First-principles data

* hexagonal B2SSbZr4 in P-6m2: GGA-PBEsol (remark: doubtful) basal-plane resistivity due to electron-phonon scattering at 300 K 23.96 μΩ cm, phonon resistivity ρ_ph parallel to c at T = 300 K 73.73 μΩ cm, electron MFP at 300 K 7.468 nm
* orthorhombic Mo3Nb2Ta in Cmmm: MACE-MPA-0 (machine-learned potential) ΔE_f -0.14 eV per atom
* tetragonal Ac2ClNO in I-4m2: r²SCAN cell parameter a 4.235 Å, c-axis length 13.47 Å, density ρ 7.144 g/cm3, mean nearest-neighbour distance 2.688 Å, average distance from Cl to its 22 nearest neighbors 3.975 Å
* Ga2Al3P2As3 in R3m, on the lattice of In2Al3P2As3: GGA-PBEsol calculated E_g 0.76 eV
* trigonal Ag2Al6Cu in P-3m1: GGA-PBEsol electrical resistivity at 300 K 6.2 μΩ cm
* trigonal Al8N5P3 in P3m1: LDA (remark: doubtful: it includes the strain energy of another functional's geometry) ΔE_f -1.02 eV per atom
* orthorhombic IrMoPd2 in Cmcm: r²SCAN average distance from Pd to its 12 nearest neighbors 2.758 Å
* monoclinic double perovskite CrO6SbSr2 in C2/m: r²SCAN maximum local spin moment 2.551 μB; vs experimental value: CrO6SbSr2 (P-1): ordered moment 2.368 μB (for Cr, 2 K, neutron powder diffraction)